Q: What does r²SCAN give for ordered Mg0.25Zn0.75S0.75Te0.25 (space group No. 156) (under +2.25% shear between [0001] and [1-100])?
A: The electron effective mass is 0.21 m_e.

Q: What does vdW-DF give for hcp Rb (space group P63/mmc)?
A: The density of states within about 0.2 eV of the Fermi level is 0.785 states/eV per atom, the mean Fermi velocity is 6.966 10⁵ m/s and the energy relative to the bcc structure is 26.33 meV/atom.

Task: estimate the TM result for Al (space group No. 166) (at p = 5 GPa).
Answer: volume 15 Å³/atom
Measurements on Al (Fm-3m) at ambient pressure find a volume of 16.41 Å³/atom (diffraction).

Q: What does HSE give for Sr2RuMnO6 (strontium ruthenium manganese oxide) (space group No. 124)?
A: The calculated band gap is 0.0 eV.

Q: What does BEEF-vdW give for Rb2ZnH4 (space group I4/mmm)?
A: The calculated band gap is 1.8 eV.

Task: estimate the r²SCAN result for Zr3Fe2Cu intermetallic (space group No. 65) ((001) plane strained biaxially by -1%).
Answer: volume 16 Å³/atom

Q: What does r²SCAN+D3(BJ)-ATM give for α-V3S?
A: The calculated band gap is 0.0 eV.

Task: estimate the Stillinger-Weber (force field) result for CdHg5S2Te4 (space group No. 156).
Answer: lowest optical phonon at the zone centre (negative if imaginary) 20.44 cm⁻¹

Q: What does HSE give for Pb3HgZn3S7 (lead mercury zinc sulfide) (space group No. 160)?
A: The calculated smallest direct gap is 1.739 eV.

Q: What does SCAN give for Cs2GeClBr5 (space group No. 107) (remark: doubtful: it includes the strain energy of another functional's geometry)?
A: The formation energy is -1.5 eV/atom.

Task: estimate the MACE-MPA-0 (machine-learned potential) result for ordered Cu2Te0.5Se2.5 (space group No. 87) (remark: without LO-TO splitting).
Answer: highest zone-center phonon 160 cm-1

Task: estimate the r²SCAN+D3(BJ) result for BaBiTe2F (space group No. 12).
Answer: mean distance from the Bi site to its 4 nearest neighbours 3.056 Å

Task: estimate the GGA-PBEsol result for YbSe (ytterbium selenide) (space group No. 221) (remark: without LO-TO splitting).
Answer: highest zone-center phonon 86 cm-1

Task: estimate the GGA-PBEsol result for GeCu2O4 (space group C2/c) (-0.5% biaxial strain in the (110) plane) (remark: doubtful: it relaxed to a cell whose proportions differ from the given one's by over 8%).
Answer: volume 11 Å³/atom

Q: What does WC give for anti-ThCr2Si2-type Dy2BiO2?
A: The magnetic moment is 2.0 μB/atom.

Q: What does DFT-LDA give for RbAlS2 (rubidium aluminum sulfide) (space group No. 71)?
A: The calculated band gap is 2.9 eV.